First-principles data

N2Pb3Sc8Sn in No. 38; DFT (PBEsol); volume: 20 Å³/atom
FeNi3 in No. 47; DFT (PBEsol); volume: 11 Å³/atom; vs experiment: FeNi3 (Pm-3m): volume 11.14 Å³/atom (diffraction)
Sc5InN6 in P4/mmm; DFT (r2SCAN); volume: 12 Å³/atom
CeNiSi in P63/mmc; DFT (PBEsol); volume: 18 Å³/atom
Ti4NiRh in P4/mmm, -3% biaxial strain in the (001) plane; PET-OMAD-S (machine-learned potential); volume: 14 Å³/atom
Al4As4InP in No. 160; SCAN; volume: 23 Å³/atom
Ag2Lu in No. 191; PET-MAD-S 1.6 (machine-learned potential); volume: 21 Å³/atom
Ag2Cs3KP2 in No. 6; PET-MAD-S 1.6+D3(BJ) (machine-learned potential); volume: 32 Å³/atom
B2PbSe4 in No. 97; AM05; volume: 22 Å³/atom
cubic perovskite F3NiTl; TM (remark: not the ground state); volume: 14 Å³/atom
Li2S2SiTe2Zn in No. 5; DFT (PBEsol); volume: 23 Å³/atom
F4Ge in No. 15; r2SCAN+D3(BJ); volume: 13 Å³/atom; vs experiment: F4Ge (I-43m): volume 16.50 Å³/atom (diffraction)
Sb6ScY5 in No. 12; DFT (PBEsol); volume: 28 Å³/atom
Ce2HfN2S2 in No. 139; MACE-MPA-0 (machine-learned potential); volume: 18 Å³/atom
AuCuNiSr in No. 6, (100) in-plane biaxial strain of +1%; DFT (r2SCAN); volume: 21 Å³/atom
Zr2PtPdGa2 in P-6m2; SevenNet-l3i5 (machine-learned potential); volume: 18 Å³/atom
Co3Ta in No. 194; DFT (PBEsol); volume: 12 Å³/atom; vs experiment: Co3Ta (Pm-3m): volume 12.36 Å³/atom (diffraction)
C4OV4W in No. 166; DFT (PBEsol); volume: 9 Å³/atom
CsRhS2 in No. 160; DFT (r2SCAN); volume: 23 Å³/atom
tetrataenite (FeNi); DFT (r2SCAN); volume: 11 Å³/atom; vs experiment: volume 11.49 Å³/atom (diffraction)
CrAs in I41md; DFT (r2SCAN); volume: 17 Å³/atom; vs experiment: CrAs (Pnma): volume 15.57 Å³/atom (diffraction)
CoNbTa2Zr2 in No. 12, uniaxial [001] strain of -1%; PET-OMAD-S (machine-learned potential); volume: 18 Å³/atom
AlRhSr2 in No. 160; DFT-LDA; volume: 31 Å³/atom
Au4Ag2Sn3 in C2/m; DFT (PBEsol); volume: 20 Å³/atom